First-principles data

* MoCoB in Pnma, -0.5% biaxial strain in the (010) plane: DFT (PBE) V/N 10 Å^3/atom [measured: unstrained MoCoB (Pnma): volume = 10.26 Å³/atom (diffraction)]
* 2H-gallium(III) antimonide: DFT-LDA V/N 28 Å^3/atom
* monoclinic In2Sn2Ni3 in C2/m, No. 12: r2SCAN meta-GGA V/N 18 Å^3/atom
* cubic VWF6Cl2 in Fm-3m, No. 225: DFT (PBE) V/N 14 Å^3/atom
* orthorhombic lead zirconate titanate 50/50 in Pmm2, No. 25: DFT (PBE) V/N 14 Å^3/atom
* tetragonal Ta2NaRbO6 in P4/mmm, No. 123: SevenNet-l3i5+D3(BJ) (machine-learned potential) V/N 13 Å^3/atom
* orthorhombic TlCo2Tm2 in Pmc21, No. 26: DFT (PBE) V/N 20 Å^3/atom
* triclinic FeC2N2S2 in P-1, No. 2, under biaxial strain of -1.6% in the (001) plane: rVV10 V/N 15 Å^3/atom [measured: unstrained FeC2N2S2 (C2/m): volume = 16.92 Å³/atom (10 K, diffraction)]
* TiV2NbO8 in C2/m, +0.8% biaxial strain in the (010) plane: MACE-MPA-0 (machine-learned potential) V/N 11 Å^3/atom
* hexagonal InBe3 in P-6m2, No. 187: DFT (PBEsol) V/N 13 Å^3/atom
* monoclinic Al3Ga2InN6 in Cm, No. 8, uniaxially strained by +3% along [100]: MACE-MPA-0 (machine-learned potential) V/N 12 Å^3/atom
* trigonal HfTaC in P3m1, No. 156: revTPSS V/N 15 Å^3/atom
* tetragonal CuCdO2 in P4/nmm, No. 129: rev-vdW-DF2 V/N 13 Å^3/atom
* monoclinic cadmium metastannate in C2/m, No. 12: DFT (PBEsol) V/N 14 Å^3/atom
* monoclinic PbSi3C in C2/m, No. 12: DFT (PBE) V/N 19 Å^3/atom
* B1 indium mononitride: SevenNet-0 (machine-learned potential) V/N 13 Å^3/atom [measured: InN (P63mc): volume = 15.39 Å³/atom (diffraction)]